Calculated properties

According to HSE, anhydrous magnesium sulfate (MgSO$_4$) (I$\bar{4}$) has a V/N of 17.7 Å³ per atom. When MgSO4 (Pnma) is measured, the volume is 11.39 Å³/atom (300 K, diffraction).
At the GGA-PBEsol level, Cd2Zn3TeSSe3 (No. 6) shows a V/N of 25.0 Å³ per atom.
According to PET-OMat-S (machine-learned potential), TiCoGe (Pnma) has a V/N of 13.9 Å³ per atom.
According to optB88-vdW, Ca$_3$Zn$_2$Cd$_2$ (Immm) has a V/N of 25.3 Å³ per atom.
According to r²SCAN, W$_2$Co$_3$Pt$_4$ (C2/m) (remark: doubtful) has a V/N of 13.8 Å³ per atom.
According to r2SCAN+D3(BJ), Hf$_3$NbAl$_2$ (P$\bar{3}$m1) has a V/N of 18.8 Å³ per atom.
According to GGA-PBEsol, ZrTiZnGa (I$\bar{4}$m2) has a V/N of 16.5 Å³ per atom.
At the GGA-PBEsol level, CoPd8 (I4/mmm) shows a V/N of 14.2 Å³ per atom.
At the GGA-PBEsol level, NbMo$_8$ (I4/mmm) shows a V/N of 15.5 Å³ per atom.
According to DFT-LDA, Ni$_2$CuSn$_4$ (R$\bar{3}$m) has a V/N of 18.0 Å³ per atom.
At the r²SCAN level, RbCaH3 (Pm-3m) shows a V/N of 18.5 Å³ per atom. Experimentally, it has a volume of 18.80 Å³/atom (diffraction).
At the HSE level, NbPd2 (Fmmm) shows a V/N of 15.8 Å³ per atom.
At the r2SCAN+SOC level, LiCuAg$_3$Zn$_4$ (Imm2) shows a V/N of 14.7 Å³ per atom.
At the r²SCAN level, pyrochlore cadmium pyrotantalate shows a V/N of 12.8 Å³ per atom. Measurements on Cd2Ta2O7 (Fd-3m) find a volume of 12.71 Å³/atom (diffraction).
According to GGA-PBEsol, RhPt$_5$Pd$_4$ (P4/mmm) has a V/N of 14.7 Å³ per atom.
At the r2SCAN+D3(BJ) level, Ta2WVS8 (No. 25) shows a V/N of 18.7 Å³ per atom.
According to EAM (force field), Ti$_2$PtAl$_3$ (P6$_3$/mmc) (remark: doubtful: it relaxed to a cell whose proportions differ from the given one's by over 8%) has a V/N of 16.6 Å³ per atom.
According to r²SCAN, AgHgSI (P2$_1$2$_1$2$_1$) has a V/N of 30.1 Å³ per atom. In the lab, AgHgSI (Pmma) shows a volume of 29.06 Å³/atom (diffraction).
At the GGA-PBEsol level, Cu$_2$GaAlS$_4$ (Fmm2) shows a V/N of 18.2 Å³ per atom.
At the SG4 level, TiNb$_2$Ge$_6$ (C222) shows a V/N of 15.7 Å³ per atom.
According to MACE-MPA-0 (machine-learned potential), Ta$_2$NiGe (P2$_1$/m) has a V/N of 15.3 Å³ per atom.
At the PET-OMat-S (machine-learned potential) level, CoNi$_4$ (I4/m) shows a V/N of 10.8 Å³ per atom.
According to PET-OMat-S (machine-learned potential), W$_2$MoCrC$_3$N (P1) has a V/N of 9.9 Å³ per atom.
According to PET-OMat-S (machine-learned potential), Mg$_3$RuPd$_2$In$_3$ (P$\bar{6}$2m) has a V/N of 19.0 Å³ per atom.